Simulation summary

DFT (PBE) gives BaSrZr2O6 (Amm2) (under biaxial strain of -1.5% in the (010) plane) a computed lowest direct band-gap energy E_dir of 3.462 eV.
PET-OMat-S (machine-learned potential) gives Ca3Mg (Fm-3m) a minimum optical phonon frequency ω_min at the Γ point (imaginary modes negative) of 115.4 cm-1.
DFT (PBE) predicts that Ge2HfTiO6 (I4mm) (pressure: 6 GPa) has a harmonic mean of the directional hole effective masses of 0.621 m0.
DFT (LDA) gives RbGaO2 (Fd-3m) (under biaxial strain of +2% in the (001) plane) an E_strained − E_unstrained of 1.666 meV per atom and a mean in-plane stress (negative in compression) of 0.771 GPa.
MACE-MPA-0 (machine-learned potential) predicts that HfIr3Rh3As4 (Amm2) (under biaxial strain of +1% in the (100) plane) has an atomic volume of 16.0 Å^3/atom.
r²SCAN+rVV10 predicts that Ga4Se3S (P3m1) (-4.5% biaxial strain in the (0001) plane, other dimensions held) has a computed lowest direct band-gap energy E_dir of 2.438 eV.
CHGNet 0.3.0+D3(BJ) (machine-learned potential) gives GaAlSb2 (R3m) (+3.38% shear strain between [1-100] and [11-20]) (remark: without LO-TO splitting) a highest-frequency Γ mode without LO–TO splitting of 274 cm-1.
DFT (PBE) predicts that MnP-type NiSi (Pnma) has a density of states within about 0.2 eV of the Fermi energy of 0.262 states/eV per atom.
DFT (PBE) gives ScInN2 (R-3m) (+0.75% axial strain in the [0001] direction) a cell parameter a of 3.278 Å, a lattice constant c of 15.87 Å, a volumetric mass density of 6.334 g/cm³, an average distance from each atom to its closest neighbor of 2.289 Å, a d_min(Sc–first shell) of 2.267 Å and a longest Sc–neighbour distance in the first coordination sphere of 2.267 Å.
PET-OMat-S (machine-learned potential) gives RuCoNiPdSi8 (R3m) an atomic volume of 14.3 Å^3/atom.
MACE-MPA-0 (machine-learned potential) gives ScCu4In3O8 (C2/m) (under biaxial strain of +1.6% in the (001) plane) an E_strained − E_unstrained of 4.435 meV per atom and a mean in-plane stress (negative in compression) of 3.155 GPa.
PW91 gives cubic BaSnO3 a computed lowest direct band-gap energy E_dir of 0.922 eV. Experiment gives it a smallest direct gap of 3.57 eV (cubic perovskite, single crystal, 300 K, STEM-EELS).
DFT (PBE) gives CdHgSeTe (R3m) (+3% biaxial strain in the (0001) plane, other dimensions held) (remark: without LO-TO splitting) a highest-frequency Γ mode without LO–TO splitting of 138 cm-1.
DFT (LDA) gives Cr4GaTlC2 (P-6m2) a density of states within about 0.2 eV of the Fermi energy of 0.977 states/eV per atom.
PBE0@PBE gives cubic GaN a computed lowest direct band-gap energy E_dir of 3.364 eV. As measured, GaN (F-43m) has a band gap of 3.28 eV.
r²SCAN+rVV10 predicts that cubic CoZrF6 (Fm-3m) (remark: doubtful: the run may have ended in a false, metastable or unconverged electronic or spin state) has a density of states within about 0.2 eV of the Fermi energy of 0.955 states/eV per atom.
DFT (PBE) predicts that Al3PAs2 (C2221) has a computed energy band gap of 1.49 eV.
DFT (PBEsol) predicts that Pt5Ge2Si3 (P4/mmm) has a computed energy band gap of 0.00 eV.
PET-OMAD-S (machine-learned potential) gives Zr5SSe9 (P3m1) (remark: doubtful: it includes the strain energy of another functional's geometry) a heat of formation of -1.37 eV atom⁻¹.
DFT (r2SCAN) predicts that LiTi3S6 (P-3m1) (remark: doubtful: it includes the strain energy of another functional's geometry) has a heat of formation of -1.57 eV atom⁻¹.
PBE+D3(BJ) gives Bi2Te2S (R-3m) (under biaxial strain of +2.4% in the (0001) plane) an E_strained − E_unstrained of 7.653 meV per atom and a mean in-plane stress (negative in compression) of 1.643 GPa.
SevenNet-0 (machine-learned potential) gives NbRuCoAl (P4mm) (+2% axial strain in the [001] direction) (remark: doubtful: it relaxed to a cell whose proportions differ from the given one's by over 8%) a minimum optical phonon frequency ω_min at the Γ point (imaginary modes negative) of 87.78 cm-1.
DFT (r2SCAN) predicts that RuPdGe (P4/nmm) has a heat of formation of -0.10 eV atom⁻¹.
DFT (PBEsol) gives HfNbTi2O8 (Cmm2) (+4.5% shear strain between [100] and [001]) (remark: doubtful) a density of states within about 0.4 eV of the Fermi energy of 0.346 states/eV per atom and a spin polarization near E_F of 37.97 %.